Simulation summary

crystal, space group, case, method, remark, isotropic aggregate V_S [km/s], Debye temperature (elastic) [K], experiment
Mn2Cr3GaS8, R-3m, -, GGA-PBEsol, not the ground state, 2.896, 370.2, -
Co3Sn4, R-3m, -, GGA-PBEsol, -, 2.026, 265.8, -
TaMo6Cr, C2/m, C2/m atomic arrangement, MACE-MPA-0 (machine-learned potential), -, 3.104, 415.5, -
SrCoNiP2, C2, -, MACE-MPA-0 (machine-learned potential), -, 2.497, 323.2, -
Cu2ZnGeSe4, Aem2, -, PET-MAD-S 1.6 (machine-learned potential), -, 2.207, 262.9, "Cu2ZnGeSe4 (I-42m): Debye temperature 260 K (polycrystal, from elastic constants, from ultrasonic pulse-echo speeds of sound)"
Co2Ni2GeSi, P4mm, at the lattice parameters of Pt2Ni2GeSi, r²SCAN, -, 2.536, 357.6, -
CaGdSeS, P4mm, -, GGA-PBEsol, not the ground state, 2.869, 333.0, -
Mg2SiSe4, P-3m1, -, GGA-PBEsol, -, 2.290, 267.6, -